Calculated properties

formula	symmetry	case	functional	mean atomic volume [Å³/atom]	experimental value
AlGaN2	R3m	-0.8% biaxial strain in the (0001) plane	LDA	10.6	-
ordered In0.5Al0.5Se	P-1	-	PBEsol	25.9	-
ordered CaPd2Si0.5Ge0.5As	Amm2	-	HSE06	18.4	-
V5Ir	Cmmm	-	r2SCAN-L	13.4	-
Cs2AgTlCl6	Fm-3m	-	PBEsol	28.7	-
Ca2IrPdZn	Cm	-	HSE06	20.9	-
Sb4Se4TeS	P2/m	-1.5% biaxial strain in the (001) plane	MACE-MPA-0+D3(BJ) (machine-learned potential)	26.3	-
I2Br	C2	uniaxial strain ε = +1% along [010]	rVV10	39.4	-
PtNi5	P4/mmm	-	HSEsol	11.5	-
Ga5P3As2	C2	-	PBEsol	21.1	-
Hf3PbO8	Immm	-	PBEsol	12.9	-
fluorite-type CoSi2	Fm-3m	+3% isotropic strain within the (110) plane	PBEsol	12.8	unstrained CoSi2 (Fm-3m): volume 12.87 Å³/atom (diffraction)
FeB-type TiSi	Pnma	+0.5% biaxial strain in the (001) plane	BEEF-vdW	14.9	-
ScNiAs	F-43m	-1.5% isotropic strain within the (001) plane	PET-OMat-S (machine-learned potential)	16.2	-
Cd2Zn4SeTe5	P3m1	-	r2SCAN	29.7	-
Ba4Zn3CdSn4	Imm2	-	HISS	32.4	-